First-principles data

YVIr2Al [I-4m2] by hybrid DFT (HSE06) (remark: without LO-TO splitting) -> maximum zone-center phonon frequency (no LO-TO splitting) 355 cm^-1
BaPbSO₆ [#149] by DFT (LDA) -> low-frequency dielectric constant 15.2
SrAgZn₂Si₂ [#164] by DFT-PBEsol -> D(E) averaged from about 0.2 eV below to about 0.2 eV above EF 0.450 states/eV per atom, intraband plasma frequency ωp (isotropic average) 4.376 eV, in-plane Drude plasma frequency 4.225 eV, intraband plasma frequency ωp (E ∥ c) 4.663 eV, (ρλ)_avg over directions 14.63 10⁻¹⁶ Ω m², bulk resistivity × MFP, basal plane 15.32 10⁻¹⁶ Ω m²
MoPt₂Ag [#123] by SevenNet-l3i5 (machine-learned potential) -> formation energy from the elements -0.20 eV per atom
Pb₂SnS₂Te [#164], at 6 GPa by DFT (r2SCAN) -> average volume per atom 25.8 Å³ per atom
Hf₂Ru [#139] by DFT-PBEsol -> formation energy from the elements -0.45 eV per atom
Bi₂In₂S₅O [#1] by rev-vdW-DF2 (remark: doubtful: it includes the strain energy of another functional's geometry) -> formation energy from the elements -0.66 eV per atom
W₃TiC₄ [#25] by BEEF-vdW -> D(E) averaged from about 0.2 eV below to about 0.2 eV above EF 0.596 states/eV per atom
rhombohedral graphite (C), at 4.5 GPa by DFT (LDA) (remark: doubtful: the k-mesh, or the interpolation on it, may be too coarse; without LO-TO splitting) -> maximum zone-center phonon frequency (no LO-TO splitting) 1646 cm^-1; vs expt.: C (diamond, Fd-3m) at ambient pressure: highest zone-centre phonon = 1333 cm⁻¹ (single crystal, confocal micro-Raman)
Mg₂RuCd [#44] by hybrid DFT (HSE06) (remark: doubtful: it includes the strain energy of another functional's geometry) -> formation energy from the elements -0.01 eV per atom
wurtzite AlN [#186], +1.5% shear strain between [0001] and [1-100] by PET-OMat-S+D3(BJ) (machine-learned potential) -> E_strained − E_unstrained 0.810 meV/atom, τ 1.680 GPa
LiNaAg₂I₄ [#121] by DFT (r2SCAN) -> low-frequency dielectric constant 5.4
Ta3Se2 [I4/mmm] by DFT (LDA) (remark: doubtful: it includes the strain energy of another functional's geometry) -> formation energy from the elements -0.48 eV per atom
BaMgSn₂Te₄ [#10] by DFT-PBEsol -> VRH shear modulus G 20.23 GPa, VRH-averaged elastic modulus E 52.19 GPa, Poisson's ratio νH in the Hill approximation 0.290, polycrystalline P-wave velocity 3.450 km s⁻¹, aggregate shear-wave velocity VS 1.876 km s⁻¹, θD from the mean sound velocity 194.6 K
Th4N4ClF3 [Cm] by r²SCAN+SOC (remark: doubtful) -> electron effective mass m* 1.14 mₑ
Sr2Mg2CdAgSn4 [C222] by hybrid DFT (HSE06) -> theoretical energy gap 0.00 eV